Sb4SSeTe4 (space group No. 8), freestanding sheet, thickness of 2 layers by PET-MAD-S 1.6+D3(BJ) (machine-learned potential) → cleavage energy 0.39 J/m^2
NbTaC (space group P3m1), (11-20) surface, 6.3 Å film by DFT-PBE → surface energy γ 3.31 J/m^2
AlB2-type magnesium diboride (11-20) surface (space group No. 191), film thickness 6.2 Å by DFT-PBE → near-Fermi-level density of states (DOS, window half-width ≈ 0.2 eV) 0.315 states/eV per atom
NbMoS2Se2 (space group No. 187), neutral Mo vacancy (V_Mo), 24-atom simulation cell by PBE+D3(BJ) → near-Fermi-level density of states (DOS, window half-width ≈ 0.4 eV) 0.681 states/eV per atom
Pb3Se2Te (010) surface (space group No. 11), film thickness 8.8 Å by DFT-HSE06 (remark: doubtful: the k-points may have missed a band edge, or a crossing of bands) → calculated smallest direct gap 1.608 eV
HfZrAs4 (space group Pmn21), neutral As vacancy (next to 2 As, 2 Hf and 3 Zr), 24-atom cell by RPBE → near-Fermi-level density of states (DOS, window half-width ≈ 0.4 eV) 0.291 states/eV per atom
carbon (C) (space group No. 141), neutral O interstitial defect (O_i), (001) biaxial strain ε = -1%, 32-atom cell, relative to the pure elements by DFT-PBEsol → ΔEf 8.04 eV
GaS (space group P-6m2), sheet, 4 layers by PBE+D4 → EA 3.95 eV
CsNaCl2 (11-20) surface (space group No. 166), film thickness 8.9 Å by PET-MAD-S 1.6 (machine-learned potential) → surface energy γ 0.19 J/m^2
CoPdGe2 (100) surface (space group No. 4), film thickness 9.5 Å by DFT-PBE → near-Fermi-level density of states (DOS, window half-width ≈ 0.2 eV) 0.728 states/eV per atom
CdZnS2 (11-20) surface (space group No. 160), film thickness 5.9 Å by DFT-PBEsol → EA 3.91 eV
ZrLi (100) surface (space group No. 129), film thickness 4.5 Å by DFT (LDA) → workfunction 3.46 eV
Ga4AsSb3 (space group R3m), Si substituting for Ga (site 3 of 4), 6.25% Si by DFT (LDA) → near-Fermi-level density of states (DOS, window half-width ≈ 0.4 eV) 0.108 states/eV per atom
TaWS4 (space group No. 8) by PBE+D3(BJ) → average spacing between neighboring layers 5.912 Å
alpha-CsCl (space group Pm-3m), (110) surface, 8.6 Å film by DFT-PBEsol → calculated Eg 4.37 eV [expt.: bulk CsCl (Pm-3m): band gap 8.1 eV]
YLuTaNbO8 (space group P2) by MACE-MPA-0 (machine-learned potential) → transverse sound velocity vt of the polycrystalline aggregate 2.788 km/s, Debye temperature (elastic) 400.4 K
In2AlPAs2 (11-20) surface (space group No. 156), film thickness 8.4 Å by DFT-PBE → mean NN distance 2.514 Å, film thickness measured between the outermost atomic centers 7.132 Å, separation of the closest pair of atoms 2.460 Å
GaAlNP (space group No. 156), neutral Al antisite on the Ga site (Al_Ga), 36 atoms per supercell, pure elements as reference by DFT-PBE → ΔEf -1.22 eV
D019 MoCo3 (0001) surface, film thickness 4.1 Å by DFT-r2SCAN (remark: doubtful) → workfunction 5.00 eV
BaSr2Si6N2O12 (space group No. 147) by DFT-PBEsol → heat of formation -2.77 eV/atom
CdBeSeTe (space group No. 156) by PET-OMAD-S (machine-learned potential) → cell volume per atom 24.9 Å3/atom
Sn3S2Se3Te (space group No. 8) by PBE+D3(BJ) → average spacing between neighboring layers 6.083 Å
beta-tin (100) surface (space group No. 141), film thickness 11.9 Å by DFT-PBE → surface energy γ 0.37 J/m^2 [expt.: Sn (I41/amd): mean surface energy 0.685 J/m² (in Sn vapour, wire stretching)]
ruthenium (Ru), (10-10) facet, film thickness 9.4 Å by DFT-PBE → calculated Eg 0.00 eV [expt.: bulk Ru (P63/mmc): band gap 0 eV (a metal, no gap)]